Calculated properties

Q: What does MACE-MPA-0 (machine-learned potential) give for tetragonal zircon bismuth vanadate (-0.8% biaxial strain in the (100) plane)?
A: The mean atomic volume is 15 Å³/atom.
Experimentally, unstrained BiVO4 (I41/amd) has a volume of 14.63 Å³/atom (diffraction).

Q: What does GGA-PBEsol give for MgAg2SnTe3Se in Cm?
A: The mean atomic volume is 31 Å³/atom.